Calculated properties

- ordered Hf$_{0.2}$Ti$_{0.8}$N [I4/m]: PBE density of states within about 0.2 eV of the Fermi level 0.430 states/eV per atom
- CoPt [Pm$\bar{3}$m], at p = 4 GPa: LDA density of states within about 0.2 eV of the Fermi level 1.855 states/eV per atom, mean Fermi velocity 2.265 10⁵ m/s, spin polarisation near the Fermi level -69.62 %, largest spin moment on one atom 1.736 μB [lab value: CoPt (P4/mmm) at ambient pressure: ordered moment 1.7 μB (powder, for Co, neutron diffraction)]
- TaCu [Cmmm], in the TaAg lattice: PBE density of states within about 0.2 eV of the Fermi level 0.765 states/eV per atom, mean Fermi velocity 5.133 10⁵ m/s
- TlNiSb2 [P-4m2]: PBE density of states within about 0.2 eV of the Fermi level 0.416 states/eV per atom, mean Fermi velocity 4.603 10⁵ m/s
- Cu3Al [Pmmm]: PBEsol density of states within about 0.2 eV of the Fermi level 0.283 states/eV per atom, mean Fermi velocity 10.15 10⁵ m/s
- TaWS$_{4}$ [P$\bar{6}$m2], (0001) plane strained biaxially by +3%, remaining dimensions unchanged: LDA density of states within about 0.2 eV of the Fermi level 0.434 states/eV per atom
- YAu2Cd [Fm-3m]: r2SCAN density of states within about 0.2 eV of the Fermi level 0.500 states/eV per atom, mean Fermi velocity 7.766 10⁵ m/s
- Sr2CuO2I2 [I4/mmm], -0.8% uniaxial strain along [110]: PBE+D3(BJ) (remark: doubtful) density of states within about 0.2 eV of the Fermi level 0.146 states/eV per atom